Relaxed structures from a DFT study of Hf on Bi's site in Bi2Te3 (R-3m)

They can include metastable forms and reference structures, such as a clean host or a free molecule. Learned potentials proposed many of the starting structures, and made any amorphous part.

A periodic cell (Bi19HfTe30, charge +1), relaxed in r2SCAN+rVV10:
50
Lattice="-10.9873 3.8061 0 -2.1975 6.3435 -10.4599 -2.1975 -8.8809 -10.4599" pbc="T T T"
Bi -13.177 0.008 -18.862
Bi -8.78 -0.034 -18.893
Te -13.196 2.536 -17.155
Te -10.982 -1.269 -17.127
Te -6.613 -1.302 -17.112
Te -13.172 -2.505 -14.256
Te -8.775 -2.498 -14.272
Te -4.359 -2.479 -14.293
Te -10.952 1.297 -14.226
Te -6.578 1.327 -14.248
Te -13.169 5.12 -14.229
Te -8.79 5.097 -14.219
Bi -6.586 -3.801 -12.575
Bi -13.184 -0.013 -12.554
Bi -10.979 -3.798 -12.494
Bi -8.823 0.023 -12.537
Bi -4.404 0.032 -12.521
Bi -6.586 3.809 -12.466
Bi -10.957 3.875 -12.501
Bi -13.176 7.625 -12.478
Te -2.212 -8.866 -10.451
Te -8.778 -5.065 -10.479
Te -10.991 -1.26 -10.466
Te -4.406 -4.926 -10.392
Te -6.453 -1.358 -10.381
Te -8.783 2.536 -10.416
Te -4.395 2.528 -10.434
Te -10.995 6.334 -10.43
Te -6.597 6.341 -10.431
Te -2.337 -1.309 -10.317
Hf -4.395 -2.541 -8.606
Bi -2.214 -6.37 -8.442
Bi -8.784 -2.52 -8.437
Bi -6.601 1.246 -8.379
Bi -11.01 1.276 -8.391
Bi -8.788 5.054 -8.373
Bi -4.394 5.053 -8.375
Bi -2.206 1.254 -8.346
Te -6.427 -3.734 -6.895
Te -2.4 -3.739 -6.855
Te -4.415 -0.24 -6.782
Te -8.831 -0.043 -6.652
Te -6.604 3.741 -6.635
Te -11.002 3.765 -6.618
Te -2.194 3.783 -6.638
Te -2.19 -1.243 -3.793
Te -4.383 2.545 -3.83
Te -8.772 2.566 -3.78
Bi -2.205 1.245 -2.085
Bi -6.588 1.305 -2.026

A periodic cell (Bi37HfTe57, charge +1), relaxed in r2SCAN+rVV10:
95
Lattice="-4.3949 10.1496 -10.4599 -15.3822 3.8061 0 -4.3949 12.687 10.4599" pbc="T T T"
Bi -17.596 12.682 -8.43
Bi -13.204 12.674 -8.438
Bi -8.805 12.674 -8.432
Te -13.173 15.215 -6.757
Te -4.396 7.611 -6.731
Te -15.383 11.414 -6.737
Te -10.99 11.417 -6.731
Te -6.595 11.411 -6.733
Te -17.579 15.223 -6.738
Te -8.786 15.206 -6.736
Te -13.184 17.766 -3.765
Te -10.992 6.359 -3.729
Te -6.595 6.36 -3.73
Te -17.581 10.168 -3.727
Te -13.179 10.165 -3.725
Te -8.785 10.162 -3.729
Te -4.397 10.176 -3.747
Te -15.372 13.968 -3.724
Te -10.967 13.962 -3.699
Te -6.587 13.976 -3.725
Te -17.581 17.779 -3.717
Te -8.784 17.768 -3.714
Bi -6.59 8.89 -2.062
Bi -17.56 12.699 -2.064
Bi -19.771 16.527 -2.054
Bi -13.181 5.082 -2.038
Bi -8.793 5.086 -2.027
Bi -4.389 5.075 -2.038
Bi -15.364 8.889 -2.031
Bi -10.978 8.884 -2.023
Bi -13.178 12.683 -2.007
Bi -8.793 12.711 -2.041
Bi -15.361 16.516 -2.024
Bi -10.968 16.525 -2.011
Bi -6.572 16.515 -2.009
Bi -17.582 20.326 -2.013
Bi -13.172 20.315 -2.025
Bi -8.778 20.313 -2.027
Te -0.005 0.005 0.002
Te -10.988 3.812 -0.001
Te -6.592 3.828 0.005
Te -2.2 3.828 0.006
Te -13.186 7.617 -0.006
Te -8.782 7.62 -0.001
Te -15.39 11.428 -0.009
Te -10.968 11.418 0.011
Te -13.19 15.218 0.02
Te -8.786 15.214 0.019
Te -19.778 19.03 0.011
Te -15.396 19.037 0.021
Te -10.993 19.03 0.01
Te -21.98 22.84 0.005
Te -17.583 22.838 0.005
Te -13.195 22.833 0.003
Te -4.402 7.783 0.086
Te -6.457 11.332 0.096
Te -17.706 15.162 0.094
Hf -4.413 10.146 1.824
Bi -15.398 6.333 2.029
Bi -11.005 6.338 2.014
Bi -6.598 6.327 2.025
Bi -17.612 10.14 2.009
Bi -8.803 10.144 2.035
Bi -13.213 10.15 2.017
Bi -6.608 13.942 2.038
Bi -15.394 13.965 2.036
Bi -11.004 13.952 2.048
Bi -17.582 17.766 2.046
Bi -13.2 17.759 2.046
Bi -8.807 17.758 2.04
Bi -19.793 21.559 2.032
Bi -15.392 21.566 2.045
Bi -11.005 21.561 2.035
Te -17.79 12.797 3.538
Te -6.413 8.975 3.589
Te -19.779 16.262 3.553
Te -15.408 8.893 3.706
Te -10.996 8.888 3.707
Te -13.208 12.679 3.732
Te -8.797 12.682 3.74
Te -15.385 16.489 3.746
Te -10.992 16.493 3.742
Te -6.593 16.472 3.728
Te -17.588 20.291 3.741
Te -13.187 20.294 3.742
Te -15.39 11.433 6.742
Te -10.989 11.434 6.742
Te -6.602 11.443 6.738
Te -17.594 15.228 6.728
Te -13.191 15.235 6.738
Te -19.789 19.033 6.728
Te -8.798 15.267 6.755
Bi -15.383 13.972 8.431
Bi -10.994 13.961 8.443
Bi -6.574 13.965 8.441

A periodic cell (Bi37HfTe57, charge +1), relaxed in r2SCAN+rVV10:
95
Lattice="-4.3949 10.1496 -10.4599 -15.3822 3.8061 0 -4.3949 12.687 10.4599" pbc="T T T"
Bi -17.585 12.688 -8.412
Bi -13.197 12.689 -8.417
Bi -8.799 12.686 -8.414
Te -4.399 7.616 -6.697
Te -15.386 11.421 -6.695
Te -10.995 11.421 -6.699
Te -6.596 11.424 -6.697
Te -17.579 15.234 -6.701
Te -13.174 15.241 -6.706
Te -8.793 15.227 -6.698
Te -10.987 6.347 -3.762
Te -6.595 6.354 -3.76
Te -17.573 10.159 -3.763
Te -13.178 10.155 -3.755
Te -8.788 10.153 -3.761
Te -4.391 10.159 -3.781
Te -15.369 13.959 -3.758
Te -6.586 13.965 -3.758
Te -17.574 17.768 -3.758
Te -8.799 17.763 -3.752
Te -10.968 13.953 -3.742
Te -13.187 17.759 -3.739
Bi -4.395 5.059 -2.061
Bi -6.6 8.885 -2.074
Bi -17.567 12.691 -2.076
Bi -8.808 12.707 -2.06
Bi -19.775 16.515 -2.07
Bi -15.353 16.516 -2.053
Bi -13.186 5.077 -2.048
Bi -8.8 5.078 -2.034
Bi -15.371 8.88 -2.041
Bi -10.989 8.876 -2.032
Bi -13.187 12.678 -2.015
Bi -10.97 16.512 -2.012
Bi -6.588 16.513 -2.026
Bi -17.59 20.317 -2.031
Bi -13.182 20.324 -2.025
Bi -8.783 20.306 -2.038
Te -0.005 0.006 0.004
Te -10.988 3.812 0.003
Te -6.591 3.829 0.007
Te -2.203 3.825 0.008
Te -13.185 7.616 -0.002
Te -8.783 7.621 -0.001
Te -15.384 11.423 -0.007
Te -10.971 11.419 0.011
Te -13.201 15.222 0.016
Te -8.788 15.212 0.02
Te -19.783 19.033 0.003
Te -15.399 19.024 0.011
Te -10.993 19.03 0.009
Te -21.98 22.841 0.003
Te -17.585 22.843 0.003
Te -13.195 22.839 0.008
Te -4.395 7.777 0.088
Te -6.458 11.345 0.095
Te -17.713 15.153 0.096
Hf -4.403 10.151 1.83
Bi -15.39 6.343 2.044
Bi -10.993 6.348 2.033
Bi -6.591 6.344 2.034
Bi -17.6 10.147 2.033
Bi -13.198 10.156 2.038
Bi -8.792 10.154 2.043
Bi -6.603 13.946 2.044
Bi -15.391 13.969 2.042
Bi -17.578 17.762 2.043
Bi -8.8 17.763 2.049
Bi -19.788 21.563 2.045
Bi -10.997 21.571 2.05
Bi -11.001 13.958 2.058
Bi -13.189 17.766 2.054
Bi -15.389 21.567 2.05
Te -6.407 8.995 3.578
Te -17.777 12.8 3.572
Te -19.781 16.272 3.576
Te -15.402 8.897 3.751
Te -10.984 8.892 3.754
Te -13.212 12.694 3.764
Te -8.799 12.692 3.77
Te -15.389 16.498 3.769
Te -10.994 16.499 3.772
Te -6.597 16.479 3.759
Te -17.592 20.289 3.762
Te -13.193 20.305 3.77
Te -15.395 11.427 6.702
Te -10.989 11.427 6.706
Te -6.599 11.419 6.705
Te -17.59 15.223 6.694
Te -13.186 15.228 6.704
Te -8.793 15.25 6.72
Te -19.784 19.022 6.701
Bi -15.389 13.966 8.416
Bi -11.005 13.955 8.433
Bi -6.579 13.95 8.431

A periodic cell (Bi19HfTe30, net moment 1 μB), relaxed in HSE06 with forces of up to 0.11 eV/Å left:
50
Lattice="-10.9873 3.8061 0 -2.1975 6.3435 -10.4599 -2.1975 -8.8809 -10.4599" pbc="T T T"
Te -4.413 -2.528 -20.911
Bi -13.175 -0.007 -18.875
Bi -8.754 -0.014 -18.906
Te -10.972 -1.262 -17.165
Te -6.608 -1.311 -17.153
Te -13.2 2.525 -17.192
Te -4.38 -2.486 -14.256
Te -13.172 -2.504 -14.233
Te -8.779 -2.496 -14.233
Te -10.94 1.291 -14.19
Te -6.589 1.316 -14.197
Te -13.168 5.113 -14.181
Te -8.8 5.1 -14.173
Bi -6.603 -3.804 -12.551
Bi -13.191 -0.018 -12.566
Bi -10.995 -3.785 -12.483
Bi -8.818 0.023 -12.536
Bi -4.403 0.03 -12.527
Bi -10.958 3.858 -12.498
Bi -13.203 7.639 -12.468
Bi -6.621 3.8 -12.427
Te -8.792 -5.071 -10.469
Te -11.004 -1.253 -10.464
Te -4.395 -4.936 -10.415
Te -6.462 -1.35 -10.381
Te -8.799 2.533 -10.403
Te -4.409 2.521 -10.432
Te -11.017 6.334 -10.424
Te -6.595 6.34 -10.441
Te -2.322 -1.294 -10.332
Hf -4.37 -2.542 -8.632
Bi -2.202 -6.37 -8.436
Bi -8.787 -2.516 -8.449
Bi -6.613 1.24 -8.376
Bi -11.035 1.277 -8.373
Bi -4.395 5.039 -8.385
Bi -8.787 5.068 -8.383
Bi -2.217 1.242 -8.344
Te -6.423 -3.729 -6.932
Te -2.428 -3.736 -6.857
Te -4.42 -0.265 -6.8
Te -8.841 -0.04 -6.684
Te -6.614 3.748 -6.664
Te -2.206 3.775 -6.662
Te -11.001 3.771 -6.648
Te -4.403 2.549 -3.774
Te -2.212 -1.228 -3.743
Te -8.788 2.575 -3.739
Bi -2.225 1.237 -2.066
Bi -6.621 1.296 -1.997

A periodic cell (Bi19HfTe30, net moment 1 μB), relaxed in DD-RSH-CAM:
50
Lattice="-10.9873 3.8061 0 -2.1975 6.3435 -10.4599 -2.1975 -8.8809 -10.4599" pbc="T T T"
Te -4.414 -2.528 -20.911
Bi -13.177 -0.006 -18.865
Bi -8.758 -0.017 -18.897
Te -13.202 2.523 -17.165
Te -10.974 -1.265 -17.136
Te -6.611 -1.313 -17.122
Te -13.167 -2.498 -14.262
Te -8.774 -2.492 -14.261
Te -4.379 -2.481 -14.289
Te -10.939 1.293 -14.216
Te -6.586 1.319 -14.227
Te -13.166 5.115 -14.207
Te -8.799 5.103 -14.199
Bi -6.601 -3.806 -12.562
Bi -13.191 -0.015 -12.576
Bi -10.993 -3.785 -12.495
Bi -8.815 0.024 -12.546
Bi -4.403 0.028 -12.536
Bi -10.959 3.855 -12.507
Bi -13.201 7.638 -12.48
Bi -6.621 3.8 -12.439
Te -8.792 -5.069 -10.468
Te -11.003 -1.252 -10.466
Te -4.397 -4.935 -10.413
Te -6.465 -1.352 -10.381
Te -8.799 2.533 -10.402
Te -4.409 2.521 -10.432
Te -11.018 6.333 -10.422
Te -6.594 6.338 -10.441
Te -2.321 -1.291 -10.325
Hf -4.373 -2.54 -8.619
Bi -2.204 -6.369 -8.427
Bi -8.788 -2.517 -8.438
Bi -6.615 1.24 -8.365
Bi -11.033 1.275 -8.361
Bi -4.399 5.039 -8.374
Bi -8.789 5.068 -8.372
Bi -2.219 1.247 -8.331
Te -6.423 -3.733 -6.916
Te -2.431 -3.738 -6.836
Te -4.421 -0.27 -6.773
Te -8.842 -0.046 -6.65
Te -6.617 3.743 -6.635
Te -11.004 3.767 -6.617
Te -2.208 3.774 -6.631
Te -2.21 -1.228 -3.773
Te -8.783 2.577 -3.768
Te -4.4 2.551 -3.805
Bi -2.222 1.24 -2.077
Bi -6.618 1.295 -2.007

A periodic cell (Bi19HfTe30, charge +1), relaxed in HSE06:
50
Lattice="-10.9873 3.8061 0 -2.1975 6.3435 -10.4599 -2.1975 -8.8809 -10.4599" pbc="T T T"
Bi -13.175 -0.005 -18.873
Bi -8.77 -0.035 -18.902
Te -10.973 -1.278 -17.174
Te -13.206 2.521 -17.212
Te -6.606 -1.31 -17.149
Te -4.368 -2.476 -14.261
Te -13.178 -2.496 -14.22
Te -8.762 -2.498 -14.228
Te -10.966 1.281 -14.158
Te -6.568 1.321 -14.201
Te -13.158 5.12 -14.168
Te -8.801 5.106 -14.164
Bi -6.58 -3.792 -12.555
Bi -10.98 -3.795 -12.488
Bi -13.201 -0.012 -12.538
Bi -8.822 0.025 -12.531
Bi -4.4 0.028 -12.508
Bi -6.588 3.813 -12.456
Bi -10.952 3.877 -12.489
Bi -13.176 7.633 -12.467
Te -8.78 -5.065 -10.478
Te -10.988 -1.263 -10.467
Te -2.209 -8.863 -10.449
Te -4.405 -4.92 -10.389
Te -6.452 -1.359 -10.38
Te -8.784 2.534 -10.418
Te -4.397 2.528 -10.439
Te -10.999 6.33 -10.435
Te -6.597 6.343 -10.433
Te -2.336 -1.306 -10.319
Hf -4.391 -2.538 -8.644
Bi -2.221 -6.363 -8.453
Bi -8.776 -2.524 -8.443
Bi -6.598 1.24 -8.392
Bi -2.207 1.244 -8.357
Bi -11.022 1.274 -8.402
Bi -8.788 5.047 -8.387
Bi -4.395 5.046 -8.384
Te -6.405 -3.733 -6.95
Te -2.418 -3.734 -6.899
Te -4.417 -0.252 -6.826
Te -8.831 -0.042 -6.7
Te -6.608 3.738 -6.672
Te -11 3.761 -6.656
Te -2.194 3.778 -6.676
Te -2.184 -1.227 -3.751
Te -4.383 2.568 -3.78
Te -8.775 2.569 -3.746
Bi -2.206 1.249 -2.078
Bi -6.592 1.318 -2.013

A periodic cell (Bi19HfTe30, atomic moments summing to 0.6 μB), relaxed in HSE06:
50
Lattice="-10.9873 3.8061 0 -2.1975 6.3435 -10.4599 -2.1975 -8.8809 -10.4599" pbc="T T T"
Te -4.413 -2.528 -20.91
Bi -13.175 -0.008 -18.881
Bi -8.754 -0.014 -18.911
Te -10.971 -1.262 -17.17
Te -6.606 -1.313 -17.16
Te -13.199 2.525 -17.199
Te -4.38 -2.487 -14.25
Te -13.175 -2.506 -14.225
Te -8.779 -2.494 -14.224
Te -10.942 1.288 -14.178
Te -6.59 1.318 -14.187
Te -13.167 5.113 -14.167
Te -8.804 5.1 -14.163
Bi -13.193 -0.02 -12.56
Bi -10.996 -3.784 -12.478
Bi -6.604 -3.802 -12.544
Bi -8.818 0.023 -12.528
Bi -4.404 0.029 -12.522
Bi -10.958 3.857 -12.489
Bi -13.202 7.642 -12.46
Bi -6.62 3.803 -12.421
Te -8.793 -5.071 -10.47
Te -11.003 -1.255 -10.463
Te -4.395 -4.929 -10.412
Te -6.457 -1.353 -10.379
Te -8.797 2.533 -10.403
Te -4.41 2.521 -10.433
Te -11.017 6.335 -10.422
Te -6.597 6.341 -10.438
Te -2.327 -1.297 -10.331
Hf -4.369 -2.54 -8.642
Bi -8.785 -2.518 -8.457
Bi -2.203 -6.371 -8.443
Bi -6.612 1.238 -8.382
Bi -11.037 1.276 -8.38
Bi -4.396 5.037 -8.392
Bi -8.786 5.065 -8.387
Bi -2.218 1.239 -8.35
Te -6.411 -3.722 -6.949
Te -2.437 -3.731 -6.876
Te -4.419 -0.276 -6.817
Te -8.84 -0.041 -6.693
Te -6.612 3.745 -6.67
Te -11 3.769 -6.654
Te -2.206 3.774 -6.671
Te -4.403 2.551 -3.765
Te -2.212 -1.224 -3.734
Te -8.789 2.576 -3.732
Bi -2.225 1.24 -2.058
Bi -6.622 1.298 -1.991

A periodic cell (Bi19HfTe30, charge +1), relaxed in DD-RSH-CAM:
50
Lattice="-10.9873 3.8061 0 -2.1975 6.3435 -10.4599 -2.1975 -8.8809 -10.4599" pbc="T T T"
Bi -13.177 -0.004 -18.869
Bi -8.77 -0.034 -18.898
Te -10.973 -1.277 -17.155
Te -13.207 2.52 -17.194
Te -6.606 -1.312 -17.128
Te -4.364 -2.475 -14.281
Te -13.176 -2.495 -14.24
Te -8.76 -2.497 -14.248
Te -10.966 1.283 -14.173
Te -6.567 1.325 -14.22
Te -13.158 5.122 -14.187
Te -8.801 5.107 -14.185
Bi -6.577 -3.794 -12.561
Bi -10.98 -3.794 -12.493
Bi -13.2 -0.012 -12.542
Bi -8.818 0.023 -12.534
Bi -4.4 0.027 -12.513
Bi -6.587 3.814 -12.462
Bi -10.955 3.875 -12.493
Bi -13.175 7.633 -12.471
Te -8.78 -5.065 -10.478
Te -10.988 -1.262 -10.467
Te -2.21 -8.863 -10.449
Te -4.406 -4.915 -10.385
Te -6.449 -1.363 -10.378
Te -8.785 2.534 -10.416
Te -4.397 2.528 -10.44
Te -11 6.33 -10.435
Te -6.597 6.342 -10.432
Te -2.34 -1.308 -10.315
Hf -4.392 -2.537 -8.635
Bi -2.222 -6.362 -8.449
Bi -8.778 -2.524 -8.437
Bi -6.599 1.239 -8.388
Bi -2.209 1.244 -8.351
Bi -11.023 1.274 -8.396
Bi -8.791 5.048 -8.383
Bi -4.395 5.046 -8.379
Te -6.399 -3.731 -6.94
Te -2.427 -3.73 -6.888
Te -4.418 -0.26 -6.811
Te -8.834 -0.043 -6.677
Te -6.611 3.736 -6.654
Te -2.194 3.777 -6.655
Te -11.001 3.761 -6.635
Te -2.181 -1.227 -3.769
Te -8.773 2.571 -3.764
Te -4.381 2.567 -3.803
Bi -2.205 1.254 -2.08
Bi -6.589 1.315 -2.019

A periodic cell (Bi19HfTe30, atomic moments summing to 0.7 μB), relaxed in DD-RSH-CAM:
50
Lattice="-10.9873 3.8061 0 -2.1975 6.3435 -10.4599 -2.1975 -8.8809 -10.4599" pbc="T T T"
Te -4.414 -2.527 -20.911
Bi -13.177 -0.007 -18.875
Bi -8.754 -0.015 -18.907
Te -10.971 -1.264 -17.152
Te -13.203 2.524 -17.181
Te -6.608 -1.313 -17.136
Te -4.378 -2.483 -14.274
Te -13.171 -2.499 -14.247
Te -8.775 -2.494 -14.245
Te -10.941 1.29 -14.197
Te -6.585 1.319 -14.21
Te -13.168 5.114 -14.191
Te -8.802 5.102 -14.183
Bi -13.193 -0.016 -12.564
Bi -10.995 -3.783 -12.484
Bi -6.599 -3.803 -12.549
Bi -8.812 0.022 -12.533
Bi -4.403 0.027 -12.525
Bi -10.962 3.856 -12.493
Bi -13.2 7.64 -12.468
Bi -6.619 3.803 -12.428
Te -8.793 -5.07 -10.469
Te -11.003 -1.253 -10.464
Te -4.397 -4.926 -10.408
Te -6.454 -1.358 -10.375
Te -8.798 2.532 -10.402
Te -4.409 2.521 -10.432
Te -11.018 6.334 -10.422
Te -6.596 6.339 -10.439
Te -2.33 -1.297 -10.323
Hf -4.369 -2.541 -8.631
Bi -2.206 -6.369 -8.438
Bi -8.787 -2.518 -8.45
Bi -6.613 1.236 -8.376
Bi -11.038 1.276 -8.373
Bi -4.397 5.038 -8.385
Bi -8.789 5.066 -8.382
Bi -2.22 1.241 -8.342
Te -6.407 -3.723 -6.941
Te -2.445 -3.731 -6.862
Te -4.421 -0.285 -6.801
Te -8.843 -0.043 -6.669
Te -6.614 3.743 -6.651
Te -11.003 3.768 -6.631
Te -2.206 3.772 -6.647
Te -2.209 -1.224 -3.757
Te -8.786 2.578 -3.754
Te -4.401 2.553 -3.789
Bi -2.223 1.245 -2.063
Bi -6.619 1.297 -1.997
